Calculated properties

- TiAl2 [Cmmm]: r2SCAN meta-GGA lattice constant a 3.912 Å, lattice constant b 12.07 Å, lattice constant c 3.989 Å, density 3.590 g/cm³, mean distance to the nearest neighbour 2.720 Å, shortest distance from Ti to its first shell of neighbours 2.719 Å [measured: a = 3.959, b = 12.094 Å (diffraction, on the paper's own axes); TiAl2 (I41/amd): density = 3.512 g/cm³ (X-ray density)]
- ScZrBi [P4/nmm]: PBEsol+U density of states within about 0.2 eV of the Fermi level 0.920 states/eV per atom
- Pt5Cu7 [Cm, No. 8], biaxially strained by +3% in the (001) plane: DFT (PBEsol) calculated band gap 0.00 eV
- LuNb2Al4 [I4/mmm, No. 139], biaxially strained by +3% in the (001) plane: r2SCAN meta-GGA calculated band gap 0.00 eV
- HfAu4Zn [F-43m]: DFT (PBEsol) Poisson's ratio (Hill average) 0.403, longitudinal speed of sound in a polycrystal 3.558 km/s, transverse speed of sound in a polycrystal 1.432 km/s, elastic Debye temperature 183.9 K
- CoI3 [C2/m, No. 12], -1.6% [010] uniaxial strain: rev-vdW-DF2 (remark: doubtful) hole mass (harmonic mean over directions) 1.363 m_e
- FePd6Cu [P4/mmm, No. 123]: DFT (PBEsol) elastic constant C44 99.64 GPa, Poisson's ratio (Hill average) 0.343, longitudinal speed of sound in a polycrystal 5.059 km/s, transverse speed of sound in a polycrystal 2.474 km/s, elastic Debye temperature 344.2 K
- Co2PdPtMn8 [C2/m, No. 12], lattice fixed to that of Co2PdPtNi8: PBEsol+DMFT largest lasting moment of a d shell in the paramagnet 1.370 μB, largest instantaneous moment of a d shell 2.468 μB, mass enhancement of the quasiparticles 2.712
- In2Pb7 [P-31m, No. 162], lattice fixed to that of In2Sn7: vdW-DF-cx density of states within about 0.2 eV of the Fermi level 0.393 states/eV per atom
- ErAuAg [I4mm, No. 107]: WC density of states within about 0.2 eV of the Fermi level 6.153 states/eV per atom, mean Fermi velocity 0.475 10⁵ m/s, spin polarisation near the Fermi level -93.49 %, largest spin moment on one atom 2.502 μB
- LaTaN2O [Fmmm]: HSE06 hybrid DFT (remark: doubtful) hole mass (harmonic mean over directions) 2.508 m_e
- TaW3Pt2 [Cmmm, No. 65]: HSE06 hybrid DFT density of states within about 0.2 eV of the Fermi level 0.412 states/eV per atom